{"compound": "Lu3O4Cl", "space_group": "R-3m", "method": "HSE06 hybrid DFT", "calculated VBM–CBM gap [eV]": 5.14}
{"compound": "GaSiBr3", "space_group": "P21/m", "method": "HSE06 hybrid DFT", "calculated VBM–CBM gap [eV]": 1.55}
{"compound": "MnSe", "space_group": "P-3m1", "method": "HSE06 hybrid DFT", "calculated VBM–CBM gap [eV]": 2.74, "measured": "MnSe (NaCl type, Fm-3m): band gap = 2.5 eV"}
{"compound": "Al2Tc2MoGe4", "space_group": "I4mm", "method": "r2SCAN meta-GGA", "calculated VBM–CBM gap [eV]": 0.00}
{"compound": "FeHg2Sr2O5", "space_group": "R-3m", "method": "r2SCAN+U", "calculated VBM–CBM gap [eV]": 1.54}
{"compound": "full-Heusler SnNbNi2", "method": "GGA-PBE", "calculated VBM–CBM gap [eV]": 0.00, "measured": "band gap = 0 eV (a metal, no gap)"}
{"compound": "NiK2F6", "space_group": "Fm-3m", "method": "GW (G0W0 from r2SCAN)", "calculated VBM–CBM gap [eV]": 5.76}
{"compound": "SnRbClF2", "space_group": "Cm", "method": "HSE06 hybrid DFT", "calculated VBM–CBM gap [eV]": 4.20}
{"compound": "CuBi2S2Cl3", "space_group": "C2/m", "method": "vdW-DF3-opt2", "calculated VBM–CBM gap [eV]": 0.59}
{"compound": "KBO2", "space_group": "R-3c", "method": "r2SCAN meta-GGA", "calculated VBM–CBM gap [eV]": 4.80}
{"compound": "MnLiO2", "space_group": "Pmmn", "method": "HSE06 hybrid DFT", "calculated VBM–CBM gap [eV]": 3.46}
{"compound": "cubic PbCsBr3", "space_group": "Pm-3m", "method": "DD-r2SCANH with spin-orbit coupling", "calculated VBM–CBM gap [eV]": 1.56}
{"compound": "ZnNa2S2", "space_group": "P-42m", "method": "r2SCAN+rVV10", "calculated VBM–CBM gap [eV]": 2.57}
{"compound": "HfLi4GeN4", "space_group": "P21/m", "method": "HSE06 hybrid DFT", "calculated VBM–CBM gap [eV]": 3.43}
{"compound": "HgRbBr3", "space_group": "P4/mmm", "method": "HSE06 hybrid DFT", "calculated VBM–CBM gap [eV]": 1.77}
{"compound": "CdMgSiS4", "space_group": "I-4", "method": "HSE06 hybrid DFT", "calculated VBM–CBM gap [eV]": 3.89}
{"compound": "PdK2F6", "space_group": "P-3m1", "method": "r2SCANh", "calculated VBM–CBM gap [eV]": 3.85}
{"compound": "BaMgC2O6", "space_group": "P63/m", "method": "DD-r2SCANH with spin-orbit coupling", "calculated VBM–CBM gap [eV]": 8.50}
{"compound": "Bi2Sr2Ba", "space_group": "P-3m1", "method": "HSE06 hybrid DFT", "calculated VBM–CBM gap [eV]": 1.35}
{"compound": "MnCoF6", "space_group": "R-3", "method": "HSE06 hybrid DFT", "calculated VBM–CBM gap [eV]": 2.65}
{"compound": "RhThGe", "space_group": "Pnma", "method": "GGA-PBEsol", "calculated VBM–CBM gap [eV]": 0.00}
{"compound": "RhY4LiSi4", "space_group": "C2/m", "method": "r2SCAN meta-GGA", "calculated VBM–CBM gap [eV]": 0.00}
{"compound": "AgBiP2Se6", "space_group": "R-3", "method": "HSE06 hybrid DFT", "calculated VBM–CBM gap [eV]": 2.08, "measured": "band gap = 1.44 eV (single crystal, optical transmission)"}
{"compound": "Ag2LiNaS2", "space_group": "P-4m2", "method": "HSE06 hybrid DFT", "calculated VBM–CBM gap [eV]": 1.42}